compound  symmetry  experimental value  method  remark  result
C4 Nb2 Si1 Ti1  P3m1  -  PET-OMAD-S (machine-learned potential)  -  c44 51.99 GPa; Poisson's ratio ν_H in the Hill approximation 0.339; aggregate compressional wave velocity V_P 7.423 km s⁻¹; transverse sound velocity v_t of the polycrystalline aggregate 3.667 km s⁻¹; θ_D from elastic constants 523.5 K
Pd2 Zn3  R-3m  -  PET-MAD-S 1.6 (machine-learned potential)  -  c44 29.57 GPa; Poisson's ratio ν_H in the Hill approximation 0.403; aggregate compressional wave velocity V_P 3.955 km s⁻¹; transverse sound velocity v_t of the polycrystalline aggregate 1.593 km s⁻¹; θ_D from elastic constants 222.5 K
Au1 Mg2 Ni1  Fm-3m  -  PBEsol  -  c44 68.63 GPa; Poisson's ratio ν_H in the Hill approximation 0.366
Ag2 Pb1 Te4 Zn1  I-42m  -  SevenNet-l3i5 (machine-learned potential)  -  c44 9.15 GPa; Poisson's ratio ν_H in the Hill approximation 0.396; aggregate compressional wave velocity V_P 2.554 km s⁻¹; transverse sound velocity v_t of the polycrystalline aggregate 1.059 km s⁻¹; θ_D from elastic constants 109.6 K
Cr2 Ti3  R-3m  -  HISS  -  c44 75.17 GPa; Poisson's ratio ν_H in the Hill approximation 0.317; aggregate compressional wave velocity V_P 6.915 km s⁻¹; transverse sound velocity v_t of the polycrystalline aggregate 3.583 km s⁻¹; θ_D from elastic constants 491.1 K
Ir1 Pt1 Sn4  P4/mmm  -  PET-OMat-S (machine-learned potential)  -  c44 21.23 GPa; Poisson's ratio ν_H in the Hill approximation 0.380; aggregate compressional wave velocity V_P 3.497 km s⁻¹; transverse sound velocity v_t of the polycrystalline aggregate 1.538 km s⁻¹; θ_D from elastic constants 182.5 K
Sn2 W1  I4/mcm  -  PET-OMAD-S (machine-learned potential)  -  c44 56.39 GPa; Poisson's ratio ν_H in the Hill approximation 0.264; aggregate compressional wave velocity V_P 4.487 km s⁻¹; transverse sound velocity v_t of the polycrystalline aggregate 2.542 km s⁻¹; θ_D from elastic constants 307.6 K
HgInAsSe  R3m  -  PBEsol  -  c44 17.64 GPa; Poisson's ratio ν_H in the Hill approximation 0.331; aggregate compressional wave velocity V_P 3.424 km s⁻¹; transverse sound velocity v_t of the polycrystalline aggregate 1.722 km s⁻¹; θ_D from elastic constants 188.0 K
Lu3Ni2Au  P4/mmm  -  MACE-MPA-0 (machine-learned potential)  -  c44 28.94 GPa; Poisson's ratio ν_H in the Hill approximation 0.320; aggregate compressional wave velocity V_P 3.344 km s⁻¹; transverse sound velocity v_t of the polycrystalline aggregate 1.720 km s⁻¹; θ_D from elastic constants 213.2 K
lithium niobate-type MgTiO₃  -  MgTiO3 (R-3): Debye temperature = 687 K (from elastic constants, from the density and sound velocities measured by Liebermann); MgTiO3 (ilmenite structure, R-3): longitudinal speed of sound = 8.38 km/s (polycrystal), transverse speed of sound = 4.49 km/s (polycrystal)  HISS  -  c44 90.37 GPa; Poisson's ratio ν_H in the Hill approximation 0.274; aggregate compressional wave velocity V_P 9.058 km s⁻¹; transverse sound velocity v_t of the polycrystalline aggregate 5.051 km s⁻¹; θ_D from elastic constants 777.3 K
La1 Pt4 Zn1  P-6m2  -  PET-MAD-S 1.6 (machine-learned potential)  -  c44 36.45 GPa; Poisson's ratio ν_H in the Hill approximation 0.354; aggregate compressional wave velocity V_P 4.011 km s⁻¹; transverse sound velocity v_t of the polycrystalline aggregate 1.907 km s⁻¹; θ_D from elastic constants 241.6 K
Be2 Cd3 Se5  R3m  -  MACE-MPA-0 (machine-learned potential)  -  c44 12.62 GPa; Poisson's ratio ν_H in the Hill approximation 0.353; aggregate compressional wave velocity V_P 3.859 km s⁻¹; transverse sound velocity v_t of the polycrystalline aggregate 1.841 km s⁻¹; θ_D from elastic constants 212.1 K
ordered Li₂S₀.₅Se₀.₅  R-3m  -  PET-OMAD-S+D3(BJ) (machine-learned potential)  -  c44 30.01 GPa; Poisson's ratio ν_H in the Hill approximation 0.197; aggregate compressional wave velocity V_P 5.729 km s⁻¹; transverse sound velocity v_t of the polycrystalline aggregate 3.519 km s⁻¹; θ_D from elastic constants 466.2 K
C4 Pt1 Si4 Sn1  P3m1  -  PET-OMat-S (machine-learned potential)  -  c44 29.75 GPa; Poisson's ratio ν_H in the Hill approximation 0.320
Al1 H3 Na3 Sb3 Sc2  R3  -  HSE06  doubtful: the cell is unstable against strain in DFT  c44 13.69 GPa; Poisson's ratio ν_H in the Hill approximation 0.387
Cs1 Nb1 Rb2 S4  I-42m  -  SevenNet-0 (machine-learned potential)  doubtful: it relaxed to a cell whose proportions differ from the given one's by over 8%  c44 6.13 GPa; Poisson's ratio ν_H in the Hill approximation 0.346; aggregate compressional wave velocity V_P 2.692 km s⁻¹; transverse sound velocity v_t of the polycrystalline aggregate 1.306 km s⁻¹; θ_D from elastic constants 124.5 K
TaZnGaMg  I-4m2  -  MACE-MPA-0 (machine-learned potential)  -  c44 70.69 GPa; Poisson's ratio ν_H in the Hill approximation 0.267; aggregate compressional wave velocity V_P 4.757 km s⁻¹; transverse sound velocity v_t of the polycrystalline aggregate 2.680 km s⁻¹; θ_D from elastic constants 347.9 K
C1 Cu1 La2 Rh1  P4/mmm  -  PET-MAD-S 1.6 (machine-learned potential)  -  c44 15.85 GPa; Poisson's ratio ν_H in the Hill approximation 0.345; aggregate compressional wave velocity V_P 4.557 km s⁻¹; transverse sound velocity v_t of the polycrystalline aggregate 2.216 km s⁻¹; θ_D from elastic constants 266.0 K
As1 Na1 Sn1  P6₃mc  -  PBEsol+D3(BJ)  -  c44 19.66 GPa; Poisson's ratio ν_H in the Hill approximation 0.249
Fe2 Pd1  Fd-3m  -  r²SCAN  -  c44 111.3 GPa; largest on-site spin moment 2.928 Bohr magnetons; Poisson's ratio ν_H in the Hill approximation 0.286; aggregate compressional wave velocity V_P 5.575 km s⁻¹; transverse sound velocity v_t of the polycrystalline aggregate 3.052 km s⁻¹; θ_D from elastic constants 429.9 K
Cu2 Fe1 Ga4  I4/mmm  -  HSE06  -  c44 64.37 GPa; Poisson's ratio ν_H in the Hill approximation 0.278; aggregate compressional wave velocity V_P 5.040 km s⁻¹; transverse sound velocity v_t of the polycrystalline aggregate 2.794 km s⁻¹; θ_D from elastic constants 383.5 K
Cu2 Mg1 O2 S2 Sr2  I4/mmm  -  MACE-MPA-0 (machine-learned potential)  -  c44 39.55 GPa; Poisson's ratio ν_H in the Hill approximation 0.246; aggregate compressional wave velocity V_P 5.365 km s⁻¹; transverse sound velocity v_t of the polycrystalline aggregate 3.115 km s⁻¹; θ_D from elastic constants 406.7 K
InGa6P7  I-4m2  -  PET-MAD-S 1.6 (machine-learned potential)  -  c44 60.17 GPa; Poisson's ratio ν_H in the Hill approximation 0.246; Vickers hardness H_V from an empirical formula 7.022 GPa; aggregate compressional wave velocity V_P 5.707 km s⁻¹; transverse sound velocity v_t of the polycrystalline aggregate 3.310 km s⁻¹; θ_D from elastic constants 396.6 K
Mo1 Ta1 W1 Zr1  P4mm  -  PET-OMat-S (machine-learned potential)  -  c44 28.31 GPa; Poisson's ratio ν_H in the Hill approximation 0.402; aggregate compressional wave velocity V_P 4.237 km s⁻¹; transverse sound velocity v_t of the polycrystalline aggregate 1.719 km s⁻¹; θ_D from elastic constants 221.8 K